Computed values

IrSe₂ (P3̄m1, trigonal)
functional: LDA
volume per atom: 18.8 Å3/atom
measured: IrSe2 (Pnma): volume 19.35 Å³/atom (diffraction)

CdRuPSb (R3m, rhombohedral)
functional: PET-OMAD-S (machine-learned potential)
volume per atom: 22.4 Å3/atom

rock-salt YS
functional: r²SCAN
volume per atom: 21.1 Å3/atom
measured: volume 20.65 Å³/atom (diffraction)

ordered Na₀.₅Li₀.₅AlO₂ (Pc, monoclinic)
functional: PBE
volume per atom: 11.7 Å3/atom

MnCoS (F4̄3m, cubic)
functional: LDA
volume per atom: 12.4 Å3/atom

Hg2Zn4Se3Te3 (P3m1)
functional: Stillinger-Weber (force field)
volume per atom: 27.0 Å3/atom

SnC (P3m1, trigonal)
functional: r²SCAN
volume per atom: 16.1 Å3/atom

TiMoN₂ (P3m1, trigonal)
functional: PET-MAD-S 1.6 (machine-learned potential)
volume per atom: 9.9 Å3/atom

YScInN₃ (P3m1, trigonal)
functional: PBEsol
volume per atom: 12.7 Å3/atom

SnSi6C (Cm)
functional: GFN1-xTB (tight binding)
volume per atom: 19.5 Å3/atom

rock-salt InTe
functional: LDA
volume per atom: 28.1 Å3/atom
measured: volume 29.22 Å³/atom (diffraction)

SrCu3Ru4O12 (Im-3)
functional: SevenNet-l3i5 (machine-learned potential)
volume per atom: 10.6 Å3/atom

NaLiO (P6₃/mmc, hexagonal)
functional: MACE-MPA-0 (machine-learned potential)
volume per atom: 11.0 Å3/atom

Ta₂HfN₃ (P6̄m2, hexagonal)
functional: LAK
volume per atom: 11.4 Å3/atom

InPb₂BiO₆ (Fm3̄m, cubic)
functional: PBE
volume per atom: 15.1 Å3/atom

Hf₃N₂O₃ (Cmcm, orthorhombic), -2.25% uniaxial strain along [100]
functional: r²SCAN
volume per atom: 13.9 Å3/atom